r2SCAN run on KCaCoH6 (F-43m) finished: formation enthalpy = -0.43 eV/atom
r2SCAN run on ordered NiIn0.25Al0.75 (P4/mmm) finished: ρ(300 K) = 7.4 uOhm cm
HSE06 run on W2P3 (P-6m2) finished: theoretical VBM–CBM gap = 0.00 eV
PBEsol run on NbRu2Al (Fm-3m), +1.5% uniaxial strain along [111], other dimensions held finished: lowest q = 0 optical phonon frequency ν_opt (minus sign if imaginary) = 190.9 1/cm
PBEsol run on K2CdO2 (I4/mmm) finished: static ε_r = 6.8
r2SCAN run on Fr3CsPt2H4 (Amm2) (remark: without LO-TO splitting) finished: highest phonon wavenumber at q = 0 (without LO–TO splitting) = 1983 1/cm
WC run on LaAu2ZnCd (F222) (remark: doubtful: it includes the strain energy of another functional's geometry) finished: energy of mixing ΔE_mix (reference states: LaAu2Zn2 and LaAu2Cd2, both in space group I4/mmm) = 15.57 meV per atom
HSEsol run on TiMoPtNi (Pmmm) finished: DOS near E_F (about ±0.2 eV) = 0.399 states/eV per atom, avg. Fermi velocity v_F = 5.684 10⁵ m/s
DD-RSH-CAM run on Y2VSbO8 (I-4m2) finished: theoretical lowest direct bandgap = 6.656 eV
HSE06 run on Y2LiSn (P4/mmm) finished: C13 = 37.33 GPa, C33 = 83.95 GPa, C44 = 45.55 GPa, ν_H = 0.224, polycrystalline longitudinal elastic wave velocity v_l = 4.503 km/s, v_t (polycrystal) = 2.686 km/s
HSE06 run on Ra2YMoO6 (Fm-3m), +0.75% equibiaxial strain in (001) finished: DOS near E_F (about ±0.2 eV) = 0.328 states/eV per atom, E_strain = 1.622 meV per atom, average of the two in-plane principal stresses (tension taken as positive) = 2.207 GPa
MACE-MPA-0 (machine-learned potential) run on Pb3Si5 (R3m) finished: formation enthalpy = 0.40 eV/atom
optB88-vdW run on LaIr3Ni2 (P6/mmm) finished: atomic volume = 16.6 Å^3/atom
HSE06 run on LaWN3 (Cmcm) finished: theoretical VBM–CBM gap = 2.14 eV; vs lab value: LaWN3 (R3c): band gap 1.2 eV (powder)
HSE12s run on InPdCu2Sn8 (I4/mmm) finished: DOS near E_F (about ±0.4 eV) = 0.409 states/eV per atom
rVV10 run on CdPSe3 (R-3) finished: formation enthalpy = -0.28 eV/atom